Computed values

Formula & Symmetry & System & Theory & Atomic volume [Å³/atom] & observed \\
\hline
Ni$_2$Dy$_3$Si$_3$ & Cmcm & - & GGA-PBE & 18.2 & - \\
rock-salt EuTe & Fm-3m & - & GGA-PBE & 34.6 & volume = 35.68 Å³/atom (diffraction) \\
OsHf & Pm$\bar{3}$m & +1% (111) biaxial strain & MACE-MPA-0 (machine-learned potential) & 17.4 & unstrained OsHf (Pm-3m): volume = 16.99 Å³/atom (diffraction) \\
Ga$_2$CO & R3m & - & SevenNet-l3i5 (machine-learned potential) & 12.8 & - \\
GaInSb$_2$ & P3m1 & external pressure of 1 GPa & DFT-LDA & 30.4 & - \\
HgZnTe2 & R3m & +3% biaxial strain in the (0001) plane & Stillinger-Weber (force field) & 31.8 & - \\
Tl$_8$C$_4$Te$_2$SeS & R3m & +2% (11$\bar{2}$0) biaxial strain & PET-OMat-S+D3(BJ) (machine-learned potential) & 25.8 & - \\
Ni$_3$CoSi$_2$ & Pmc2$_1$ & - & r²SCAN & 10.6 & - \\
Bi$_3$Ni$_4$Sb & P$\bar{3}$m1 & P$\bar{3}$m1 configuration, 25% heteroatomic pairs & GGA-PBEsol & 18.4 & - \\
LaSb$_2$ & Cmcm & - & GGA-PBEsol & 28.4 & - \\
NiAs-type NbS & P63/mmc & - & CHGNet 0.3.0 (machine-learned potential) & 15.8 & volume = 15.42 Å³/atom (diffraction) \\
Ba3MgNb2O9 & P-3m1 & - & optB86b-vdW & 13.7 & volume = 13.65 Å³/atom (diffraction) \\
SnCuNi$_2$ & P3m1 & - & r²SCAN & 13.0 & SnCuNi2 (Fm-3m): volume = 13.05 Å³/atom (diffraction) \\
face-centered cubic Pt & - & - & GFN1-xTB (tight binding) & 17.3 & volume = 15.08 Å³/atom (diffraction) \\
InGaPBi & R3m & - & PBE+D3(BJ) & 28.8 & - \\
GaBNAs & P$\bar{6}$m2 & +2% uniaxial strain parallel to [11$\bar{2}$0] & r2SCAN+D4 & 16.3 & - \\
NaLiTaVO6 & R3 & -2.4% biaxial strain in the (11-20) plane & PET-OMAD-S+D3(BJ) (machine-learned potential) & 10.1 & - \\
VW$_4$N$_5$ & I4/m & external pressure of 3 GPa & GGA-PBEsol & 9.8 & - \\
fcc Ni & - & - & r²SCAN & 10.5 & volume = 10.94 Å³/atom (diffraction) \\
hexagonal-diamond Ge & - & -0.8% (10$\bar{1}$0) biaxial strain & GFN1-xTB (tight binding) & 24.1 & unstrained Ge (Fd-3m): volume = 22.64 Å³/atom (298 K, diffraction) \\
cubic double perovskite WNiSr$_2$O$_6$ & - & - & r²SCAN & 12.3 & WNiSr2O6 (I4/m): volume = 12.22 Å³/atom (diffraction) \\
forsterite (Mg$_2$SiO$_4$) & Pnma & external pressure of 3 GPa & PET-OMat-S (machine-learned potential) & 10.4 & Mg2SiO4 (Pnma) at ambient pressure: volume = 10.37 Å³/atom (diffraction) \\
VTi$_3$O$_8$ & C2/m & -0.75% (100) biaxial strain & GGA-PBEsol & 10.1 & - \\
Eu2Mn2Zn3Sb & Cmcm & - & PBE+U & 22.3 & - \\